Simulation summary

Fe8Pt (I4/mmm), spins ferromagnetic by r2SCAN meta-GGA → magnetization M 2.49 μB per atom
Al₄S₃Se (P1, #1), on the lattice of Ga4SeS3 by r2SCAN+D3(BJ) → harmonic average of the effective mass of holes over crystal directions 0.531 m0
HoCoC (holmium cobalt carbide) (P4₂/mmc, #131), at 2.5 GPa by PBEsol+SOC → magnetization M 1.37 μB per atom
Br₂ISc (C2/m, #12), -1.2% biaxial strain in the (001) plane by HSE06+D3 → maximum first-shell I–neighbour separation r_max 2.870 angstrom, strain along the (001) plane normal 0.582 %
Pb₂CdSnTe₄ (lead cadmium tin telluride) (R3m, #160) by PET-MAD-S 1.6 (machine-learned potential) (remark: without LO-TO splitting) → highest Γ-point phonon frequency 129 1/cm
Ti-Zn-Tl compound Ti₅ZnTl₂ (I4/mmm, #139) by MN12-L → electronic DOS in a window of about ±0.2 eV centered on the Fermi energy 0.980 states/eV per atom
NpSe (Fm-3m) by r2SCAN meta-GGA → electronic DOS in a window of about ±0.2 eV centered on the Fermi energy 2.069 states/eV per atom, mean Fermi velocity ⟨v_F⟩ 1.433 10⁵ m/s, spin polarization near the Fermi level 79.24 %, maximum local spin moment 4.090 Bohr magnetons; vs experimental value: ordered moment = 1.3 μB (for Np)
TiMn2Cd (P4/mmm) by GGA-PBEsol (remark: doubtful) → frequency of the lowest Γ-point optical mode (negative values denote imaginary frequencies) 118.9 1/cm